Simulation summary

At the GGA-PBE level, rock-salt RbBr in Fm-3m shows an enthalpy of formation of -1.8 eV atom⁻¹. When it is measured, the formation enthalpy is -95.9 kcal/mol (single crystal, 298 K).
At the GGA-PBE level, α-quartz GeO2 in P3221 shows a length of lattice vector a of 5.089 Å, a unit-cell parameter c of 5.766 Å, a ρ of 4.030 g cm⁻³, a mean nearest-neighbor separation of 1.766 Å and a minimum nearest-neighbour distance of 1.766 Å. Experiment gives it a = 4.989, c = 5.653 Å (298 K, diffraction) and a density of 4.25 g/cm³ (hexagonal, 298 K).
At the MACE-MPA-0+D3(BJ) (machine-learned potential) level, the (11-20) surface plane of rhombohedral magnesium sulfide (MgS2) in R-3m, No. 166 (3.9 Å film) shows a surface energy per unit area of 0.7 J/m^2.
At the r²SCAN level, a V_{Li}⁰ center in cubic Li-Pd-Ga compound LiPdGa2 in Fm-3m, No. 225 (32-atom cell) shows a mean radial shift ⟨Δr⟩ of the defect's first neighbours (negative if inward) of -0.117 Å and a largest host-atom relaxation distance of 0.117 Å.
According to rVV10, t-HfO2 (remark: doubtful: it includes the strain energy of another functional's geometry) has an enthalpy of formation of -3.7 eV atom⁻¹. Experimentally, HfO2 (phase not stated) has a formation enthalpy of -1094 kJ/mol.
According to r²SCAN, the (110) surface plane of chalcopyrite MgGeP2 (4.1 Å film) has a conduction band minimum below the vacuum level of 4.3 eV.
At the GGA-PBE level, a N_{C}⁰ center in hexagonal Hf2Zr2CN3 in P-6m2, No. 187 (32-atom cell, from the pure elements) (remark: doubtful: it includes the strain energy of another functional's geometry) shows a formation enthalpy of -2.0 eV.
At the PBE+D4 level, the (110) surface plane of cubic AlAs (16.2 Å film) shows a valence band maximum below the vacuum level of 5.4 eV. In the lab, AlAs (F-43m) shows an ionisation energy of 6 eV.
At the r²SCAN level, a (110)-oriented film of thallium iodide (TlI) (about 15 Å thick) shows a conduction band minimum below the vacuum level of 3.7 eV.
According to GGA-PBEsol, spinel GeNi2O4 has a largest local spin magnetic moment μ_spin of 1.548 Bohr magnetons. As measured, it has an ordered moment of 2.2 μB (spinel, for Ni, neutron diffraction).
According to r2SCAN+rVV10, a neutral Fe interstitial in FeI2 in P-3m1 (24-atom cell) (remark: doubtful: the cells may be in different spin or electronic states, so their differences needn't come from the stated change) has a density of states within about 0.4 eV of the Fermi energy of 0.355 states/eV per atom, a spin polarization around the Fermi energy of -19.80 % and a net spin magnetic moment per cell of 5.849 Bohr magnetons.
At the PBE0 level, a V_{Al}⁰ center in rhombohedral scandium aluminum nitride (Sc3AlN4) in R-3m, No. 166 (32-atom cell) (remark: doubtful: the moment doesn't fit the electron count, so bands are partly filled on this k-mesh) shows a computed largest gap near EF of 1.032 eV, a computed energy gap between occupied and unoccupied states of 0.000 eV, a net spin magnetic moment per cell of 1.75 Bohr magnetons and a largest local spin magnetic moment μ_spin of 0.283 Bohr magnetons.
According to LDA, the (001) surface plane of C49-TiSi2 (5.4 Å film) has a surface energy per unit area of 2.1 J/m^2.
At the GGA-PBE level, a Mo_{W}⁰ center in hexagonal tungsten molybdenum nitride (WMoN2) in P63/mmc, No. 194 (under +0.75% of biaxial strain in the (0001) plane (on the ordered crystal's own axes), 32-atom cell) shows a density of states within about 0.4 eV of the Fermi energy of 0.428 states/eV per atom.
According to MACE-MPA-0 (machine-learned potential), the (001) surface plane of monoclinic Ga2Al2GeO8 in C2/m, No. 12 (15.2 Å film) has a surface energy per unit area of 1.1 J/m^2.
At the LDA level, monoclinic Mg-Al-Cd compound Mg3AlCd3 in Cm, No. 8 shows a density of states within about 0.4 eV of the Fermi energy of 0.368 states/eV per atom and a mixing energy relative to Mg3Al4 and Mg3Cd4 in the C2/m structure of 15.15 meV/atom.
According to r²SCAN, rhombohedral sodium lutetium sulfide (NaLuS2) in R-3m, No. 166 has a length of lattice vector a of 3.888 Å, a unit-cell parameter c of 19.78 Å, a ρ of 5.042 g cm⁻³, a mean nearest-neighbor separation of 2.740 Å and a minimum nearest-neighbour distance of 2.692 Å. Experimentally, it has a = 3.891, c = 19.85 Å (300 K, diffraction).
According to PET-OMat-S (machine-learned potential), a Nb_{Sn} center in tetragonal strontium tin nitride (SrSnN2) in P4/nmm, No. 129 (1 in 8) has a substitution energy of -3.0 eV.
At the GGA-PBEsol level, a Nb_{Zr} center (next to 12 Al, 1 Ca and 3 Zr) in rhombohedral Sr-Ca-Zr-Al compound SrCaZr2Al8 in R3m, No. 160 (1 in 8) shows a density of states within about 0.4 eV of the Fermi energy of 0.471 states/eV per atom.
At the GGA-PBE level, trigonal cadmium zinc sulfide (CdZnS2) in P3m1, No. 156 shows a computed largest gap near EF of 1.649 eV and a computed energy gap between occupied and unoccupied states of 1.649 eV.
At the HSE06 level, rocksalt MgSe in Fm-3m, No. 225 shows a computed energy gap of 2.6 eV. In the lab, MgSe (zincblende, F-43m) shows a band gap of 4.0 eV.
At the GGA-PBE level, a Pb_{Nb} center in orthorhombic tantalum niobium nitride (TaNbN2) in Pmma, No. 51 (1 in 8) shows a length of lattice vector a of 5.649 Å, a unit-cell edge length b of 3.005 Å, a unit-cell parameter c of 5.205 Å, a mean distance between the dopant and its 6 nearest neighbours of 2.441 Å and a relative variation of the volume per atom of 2.901 %.
According to r²SCAN, the (001) surface plane of cubic cesium iodide (CsI) in Fm-3m, No. 225 (7.6 Å film) (remark: doubtful: it includes the strain energy of another functional's geometry) has a surface energy per unit area of 0.1 J/m^2.
According to GGA-PBE, the (100) surface plane of tetragonal vanadium niobium oxide (VNbO4) in I-4m2, No. 119 (3.9 Å film) has a conduction band minimum below the vacuum level of 4.7 eV.
At the r²SCAN level, the (11-20) surface plane of CuPt-type GaInAs2 (4.2 Å film) shows a surface energy per unit area of 0.5 J/m^2.
At the PET-MAD-S 1.6 (machine-learned potential) level, the (010) surface plane of orthorhombic Nb-W-Mo compound NbWMo2 in Cmm2, No. 35 (6.8 Å film) shows a surface energy per unit area of 2.9 J/m^2.
At the r²SCAN level, the (100) surface plane of tetragonal yttrium copper arsenide (YCuAs2) in P4/nmm, No. 129 (7.7 Å film) shows a density of states within about 0.2 eV of the Fermi energy of 0.165 states/eV per atom.
According to GGA-PBE, a V_{Mg}⁰ center in orthorhombic magnesium zinc oxide (MgZnO2) in Pmc21, No. 26 (32-atom cell, from the pure elements) has a formation enthalpy of 8.1 eV.
At the rev-vdW-DF2 level, Ta substituting for Mo (site 2 of 2) in W3Mo2C2P3 in P3m1 (25% Ta) shows a density of states within about 0.4 eV of the Fermi energy of 0.345 states/eV per atom.
According to MACE-MPA-0 (machine-learned potential), orthorhombic GaAlPSb in P2221, No. 17 has an enthalpy of formation of -0.3 eV atom⁻¹.
According to PW91, the (10-10) surface plane of Fe2P-type Pt2Ge (17.8 Å film) has an E_vac − EF of 5.1 eV.
At the RPBE level, the (100) surface plane of orthorhombic niobium vanadium nitride (Nb2VN3) in Pmn21, No. 31 (7.3 Å film) shows an E_vac − EF of 3.9 eV.